{"compound": "orthorhombic disilicon dinitride oxide", "space_group": "Cmc21", "system": "(001)-plane biaxial strain: -4.5%", "method": "PET-MAD-S 1.6 (machine-learned potential)", "volume per atom [A^3/atom]": 10.9, "expt.": "unstrained Si2N2O (Cmc21): volume 11.81 Å³/atom (diffraction)"}
{"compound": "trigonal ordered ReS1.5Te0.5", "space_group": "P3m1", "method": "r2SCAN", "electronic density of states near the Fermi level (within about 0.2 eV) [states/eV per atom]": 0.570, "DOS spin polarization near E_F [%]": 28.35, "largest single-site spin moment (m_max) [Bohr magnetons]": 0.637}
{"compound": "orthorhombic NbFePb2O6", "space_group": "Amm2", "method": "PBE", "formation energy [eV atom⁻¹]": -1.72}
{"compound": "alpha-gallium nitride", "system": "(0001)-plane biaxial strain: -1.5%", "method": "GW (G0W0 from PBE)", "calculated bandgap energy [eV]": 3.01, "expt.": "unstrained GaN (P63mc): band gap 3.3 eV (298 K)"}
{"compound": "V2O5", "space_group": "C2/m", "method": "r²SCAN+D3(BJ)-ATM", "calculated bandgap energy [eV]": 1.64, "expt.": "V2O5 (orthorhombic layered (Pmmn)): optical gap 2.3 eV (single crystal, 300 K, transmission EELS)"}
{"compound": "tetragonal Pd2Lu", "space_group": "I4/mmm", "method": "PBE", "bulk modulus K [GPa]": 110}
{"compound": "monoclinic Ge6SiC5", "space_group": "Cm", "system": "4 GPa", "method": "LDA", "electronic density of states near the Fermi level (within about 0.4 eV) [states/eV per atom]": 0.196}
{"compound": "Zr3O", "space_group": "R32", "system": "-3% uniaxial strain along [11-20]", "method": "SevenNet-0 (machine-learned potential)", "total energy per atom referenced to zero strain [meV atom⁻¹]": 3.647, "tension-positive uniaxial stress [GPa]": -2.321}
{"compound": "beta-iron monoboride", "space_group": "Pnma", "system": "ferromagnetic", "method": "PBE", "total magnetic moment per atom [μ_B/atom]": 0.57, "expt.": "FeB (FeB type, Pnma): saturation moment per atom 0.56 μB (bulk magnetic measurements)"}
{"compound": "tetragonal WTaTe8", "space_group": "P422", "method": "PBE", "volume per atom [A^3/atom]": 30.3}
{"compound": "TlGaTe2", "space_group": "I4/mcm", "system": "-4.5% uniaxial strain along [001], other dimensions held", "method": "PBEsol", "average distance from each atom to its closest neighbor [angstrom]": 2.786, "minimum first-shell distance around Te [angstrom]": 2.637, "distance from tellurium to the furthest atom in its first coordination sphere [angstrom]": 2.637}
{"compound": "GeSi2N4", "space_group": "Pm", "system": "+1.6% biaxial strain in the (001) plane, other dimensions held", "method": "PBE", "hole conductivity effective mass (directional harmonic mean) [mₑ]": 1.164, "total energy per atom referenced to zero strain [meV atom⁻¹]": 8.566, "average in-plane stress (σ_xx + σ_yy)/2 (tensile > 0) [GPa]": 7.587}
{"compound": "orthorhombic In6PNAs4", "space_group": "Pmm2", "system": "(001)-plane biaxial strain: +1.2%", "method": "PBEsol", "calculated bandgap energy [eV]": 0.00}
{"compound": "tetragonal Al2ZnSiO6", "space_group": "I4/m", "method": "MACE-MPA-0 (machine-learned potential)", "volume per atom [A^3/atom]": 10.6}
{"compound": "rhombohedral ordered Cd0.5Zn0.5Te", "space_group": "R3m", "method": "WC", "volume per atom [A^3/atom]": 30.8}
{"compound": "monoclinic tantalum pentoxide", "space_group": "C2/m", "system": "(001)-plane biaxial strain: -1.5%", "method": "LDA", "total energy per atom referenced to zero strain [meV atom⁻¹]": 8.538, "average in-plane stress (σ_xx + σ_yy)/2 (tensile > 0) [GPa]": -6.542}